Crystal; Space group; Case; Theory; Remark; Result; observed
rhombohedral ordered In₂Si₀.₅Ge₁.₅O₇; R3̄m; ε_[11̄00] = -3%, uniaxial; r2SCAN; -; average electron effective mass 0.23 m0; -
wurtzite copper(I) chloride; -; ε_[11̄00] = +0.8%, uniaxial; revPBE; without LO-TO splitting; highest Γ-point phonon frequency 219 1/cm; unstrained CuCl (F-43m): highest zone-centre phonon = 173 cm⁻¹ (single crystal, 80 K, Raman)